Q: What does r²SCAN+SOC give for t-LaNbO4 (under uniaxial strain of -1.5% in the [001] direction)?
A: The theoretical band-gap energy is 4.6 eV.
As measured, LaNbO4 (C2/c) has an optical gap of 4.35 eV (from a fit that allows for excitons, at an unstated temperature, by diffuse reflectance, on a powder).

Q: What does HSE06+D3(BJ) give for S2Se4Zr3 (P-3m1, #164) (+2% isotropic strain within the (0001) plane)?
A: The theoretical band-gap energy is 0.9 eV.

Q: What does TASK give for antifluorite Na2O?
A: The theoretical band-gap energy is 4.3 eV.

Task: estimate the LAK result for orthorhombic GeNi (-1% isotropic strain within the (001) plane).
Answer: theoretical band-gap energy 0.0 eV